Computed values

crystal & space group & system & measured & theory & remark & result \\
\hline
Na$_3$Au & Fm$\bar{3}$m, cubic & - & - & PET-OMat-S (machine-learned potential) & - & G$_{VRH}$ 5.16 GPa; E$_{VRH}$ 14.22 GPa; Γ-point frequency of the computational cell's topmost phonon branch 158.3 cm^-1; Poisson's ratio (Hill) 0.376 \\
HfMoSe2Te2 & - & sheet & - & DFT-PBEsol & doubtful & WF 4.60 eV \\
(110) Mg$_2$SnZnO$_4$ surface & I4mm, tetragonal & film 8.7 angstroms in thickness & - & DFT-PBE & - & ionisation energy 4.68 eV \\
SnGeSi$_4$O$_{12}$ & C222, orthorhombic & - & - & DFT-PBEsol & - & conduction-band effective mass 0.79 m_0 \\
MgCu$_3$S$_2$Se$_2$ & P3m1, trigonal & substitutional Ag impurity at the Mg site ($\mathrm{Ag_{Mg}}$), substitution level 1/4 & - & DFT-r2SCAN & - & energy of substitution 3.38 eV \\
(110) Sc$_3$In$_2$N$_5$ surface & I4/mmm, tetragonal & film 6.8 angstroms in thickness & - & DFT-PBEsol & - & ⟨d$_{NN}$⟩ 2.210 Å; separation of the film's two opposite outermost atomic planes 4.624 Å; minimum atomic pair distance r$_{min}$ 2.164 Å \\
orthorhombic ZnGeN2 & Pna21 & (100) surface, 5.5 Å film & bulk ZnGeN2 (beta-NaFeO2-type orthorhombic, Pna21): band gap 3.4 eV (powder, UV-vis diffuse reflectance) & HSE06@PBE & - & calculated lowest direct bandgap 2.771 eV \\
(11$\bar{2}$0) AgAuIn$_2$O$_4$ surface & P$\bar{6}$m2, hexagonal & film 4.9 angstroms in thickness & - & PBE+D3 & doubtful: the gap is so narrow that the bands may be crossed or inverted & calculated VBM–CBM gap 0.08 eV \\
aluminum antimonide (AlSb) & P3m1, trigonal & neutral Al vacancy ($\mathrm{V_{Al}}$), +1% biaxial strain in the (0001) plane, 36-atom supercell & - & DFT-PBE & doubtful & total spin magnetic moment of the cell 0.241 μB; maximum local spin moment 0.032 μB \\
TiSiC2 & R3m & (11-20) surface, 7.9 Å film & - & PW91 & doubtful: it includes the strain energy of another functional's geometry & surface formation energy 1.92 J/m² \\
SiSSe & P3m1, trigonal & - & - & r²SCAN+rVV10 & - & conduction-band effective mass 0.35 m_0 \\
Fe$_3$PtPd$_2$ & P4/mmm, tetragonal & - & - & EAM (force field) & - & elastic constant C$_{44}$ 87.16 GPa; Poisson's ratio (Hill) 0.361; longitudinal sound speed in the polycrystalline material 4.634 km s⁻¹; aggregate shear-wave velocity V$_S$ 2.161 km s⁻¹; Debye temperature Θ$_D$ from the average sound velocity 306.8 K \\
perovskite KMgF3 & Pm-3m & - & - & PW91 & - & calculated widest gap in the density of states around E$_F$ 7.366 eV; calculated energy of the lowest unoccupied state relative to the highest occupied state 7.366 eV \\
HfTiH$_4$ & R$\bar{3}$m, rhombohedral & substitutional vanadium impurity at the Ti site, substitution level 1/4 & - & DFT-PBE & - & energy of substitution 1.16 eV \\
GST124 (GeSb$_2$Te$_4$) & - & two-dimensional crystal & - & DFT (LDA) & - & calculated widest gap in the density of states around E$_F$ 0.312 eV; calculated energy of the lowest unoccupied state relative to the highest occupied state 0.312 eV \\
MnZnO2 & P-6m2 & - & - & WC & not the ground state & N(E) within ~0.2 eV of E$_F$ 0.147 states/eV per atom; spin polarization around the Fermi energy 80.02 %; maximum local spin moment 4.490 μB \\
Ga$_2$In$_3$As$_5$ & R3m, rhombohedral & - & - & PET-OMat-S+D3(BJ) (machine-learned potential) & - & E$_f$ -0.19 eV per atom \\
(10$\bar{1}$0) Na$_2$Li$_4$InSb surface & R$\bar{3}$m, rhombohedral & film 5.6 angstroms in thickness & - & DFT-PBE & - & N(E) within ~0.2 eV of E$_F$ 0.353 states/eV per atom \\
(001) monoclinic lithium carbonate surface & - & film 5.6 angstroms in thickness & - & DFT-PBEsol & - & ionisation energy 6.04 eV \\
GeIn$_2$Te$_4$ & R$\bar{3}$m, rhombohedral & - & - & DFT-r2SCAN & - & calculated VBM–CBM gap 0.00 eV \\
Fe2CoNi & Pmmm & - & - & MACE-MPA-0 (machine-learned potential) & without LO-TO splitting & highest phonon wavenumber at q = 0 (without LO–TO splitting) 223 cm^-1 \\
PtCuAl$_4$ & R$\bar{3}$m, rhombohedral & substitutional Ga impurity at the Al site ($\mathrm{Ga_{Al}}$) (10-fold site), substitution level 1/16 & - & SevenNet-0 (machine-learned potential) & - & energy of substitution 0.23 eV \\
NbWSe4 & C2/m & sheet, 2 layers & - & r²SCAN+D3(BJ) & - & cleaving energy 0.49 J/m² \\
Mg$_3$Zn$_3$S$_5$Se & P3m1, trigonal & - & - & rSCAN & - & calculated widest gap in the density of states around E$_F$ 2.381 eV; calculated energy of the lowest unoccupied state relative to the highest occupied state 2.381 eV \\